Task: estimate the DFT-r2SCAN result for the (01-12) surface of Mg18Zn8MnO27 in R-3m.
Answer: ionization potential 3.36 eV

Q: What does DFT-r2SCAN give for the (101) surface plane of Mo6InSe4S4 in P1?
A: The surface energy σ is 0.48 J/m².

Task: estimate the DFT-r2SCAN result for the (10-1) surface plane of ZrMgNd2O6 in P21/c.
Answer: surface energy σ 1.50 J/m²

Task: estimate the r²SCANh result for GaAg16B15Se32 in I-4.
Answer: calculated electronic band gap 2.61 eV

Task: estimate the r²SCAN+rVV10 result for Cd4Te3Se in I-42m.
Answer: density ρ 5.74 g cm⁻³, energy relative to the most stable decomposition products 7 meV per atom and cohesion energy 2.50 eV/atom

When Cs2MoS4 (Pnma) is measured, the volume is 33.24 Å³/atom (diffraction).
Q: What does DFT-r2SCAN give for cesium tetrathiomolybdate in Pnma?
A: The average volume per atom is 34.3 Å3/atom.

Q: What does DFT-r2SCAN give for Ni4Co4Fe in I4/mmm?
A: The average volume per atom is 10.8 Å3/atom.

Task: estimate the DFT-HSE06 result for V15Zn24SbO64 in Cm.
Answer: calculated electronic band gap 4.33 eV

Q: What does DFT-r2SCAN give for CuY3O6 in P-1?
A: The elongation of the equilibrium morphology is 1.1, the flatness of the equilibrium crystal shape is 1.2, the relative area of the most exposed facet family in the Wulff construction is 34 %, the Wulff-shape surface energy Σγ_hkl A_hkl/ΣA_hkl is 1.169 J/m², the formation energy at a particle size of 5 nm is -2.940 eV/atom and the Wulff shape sphericity Ψ is 0.87.

Q: What does DFT-r2SCAN give for the (021) surface of AgSn7Ge16O48 in C2?
A: The surface energy σ is 0.90 J/m².

Q: What does DFT-r2SCAN give for an interstitial Cl atom in TaSc5N6 in C2/m (remark: with one N atom pushed out of its site)?
A: The ΔV_rel(Cl_i) is 23.2 Å^3.

Q: What does DFT-r2SCAN give for Ni4Al3Si in Im-3m?
A: The bulk elastic modulus is 190 GPa.

Q: What does DFT-HSE06 give for GeMoO4 in I41md?
A: The heat of formation is -1.74 eV/atom.

Q: What does r²SCAN0 give for Sc8SbSi7O28 in Cm (remark: the magnetic order is undecided)?
A: The maximum local magnetic moment is 0.18 μ_B and the saturation magnetic polarisation Js is 0.02 T.

Q: What does DFT-r2SCAN give for iron tellurate in P42/mnm?
A: The bulk elastic modulus is 200 GPa.

Q: What does DFT-r2SCAN give for Zr4TiC5 in R-3m?
A: The average volume per atom is 12.5 Å3/atom.

Task: estimate the DFT-r2SCAN result for the (101) surface of SrPtGe3 in I4mm.
Answer: surface energy σ 0.89 J/m²

Task: estimate the DFT-r2SCAN result for AlCdSbS in P3m1.
Answer: density ρ 4.46 g cm⁻³ and cohesion energy 3.11 eV/atom

Task: estimate the DFT-r2SCAN result for B1 lanthanum bismuthide.
Answer: average volume per atom 37.0 Å3/atom

Q: What does DFT-r2SCAN give for the (103) surface of Mg3BeS4 in I-42m?
A: The surface energy σ is 0.76 J/m².

Task: estimate the DFT-PBEsol result for W4NbSi10 in I4/mmm (face: (1 1 0)).
Answer: E_surf of the energetically most favourable (110) termination 2.43 J/m²

Q: What does DFT-r2SCAN give for the (11-20) surface plane of CoFeTi2Sb2 in R3m (slab: large)?
A: The O adsorption energy (r2SCAN) is -1.97 eV.

Q: What does r²SCAN+rVV10 give for Pr3UN4 in P2/c?
A: The average volume per atom is 16.5 Å3/atom.

Q: What does DFT-r2SCAN give for a neutral Y vacancy in Y2PbO in I-42d?
A: The vacancy-induced change in total magnetic moment is 0.00 μ_B.

Q: What does DFT-HSE06 give for ZrHf5Sr24O36 in P-3?
A: The calculated band gap including spin-orbit coupling is 5.26 eV.

Task: estimate the DFT-r2SCAN result for orthorhombic calcium metatantalate.
Answer: density ρ 7.41 g cm⁻³, energy relative to the most stable decomposition products -29 meV per atom and cohesion energy 7.18 eV/atom

Q: What does HSE06 with spin-orbit coupling give for nevskite (bismuth monoselenide)?
A: The SOC-induced band gap narrowing (HSE06) is 0.00 eV.

Q: What does DFT-r2SCAN give for the (311) surface plane of PtNb3 in Fm-3m?
A: The work function Φ is 3.78 eV.

Task: estimate the DFT-r2SCAN result for Cu3PSe2S2 in Pmn21.
Answer: average volume per atom 18.7 Å3/atom

Task: estimate the r²SCAN+rVV10 result for CuNb4Te2Se6 in C2/m.
Answer: heat of formation -0.81 eV/atom

Task: estimate the DFT-r2SCAN result for the (021) surface plane of AlPt6Fe5 in Cmmm.
Answer: surface energy σ 2.13 J/m²

Q: What does DFT-HSE06 give for Ba2MgF6 in I4/mmm?
A: The calculated smallest direct band-gap energy Eg,dir is 9.03 eV and the calculated band gap including spin-orbit coupling is 8.95 eV.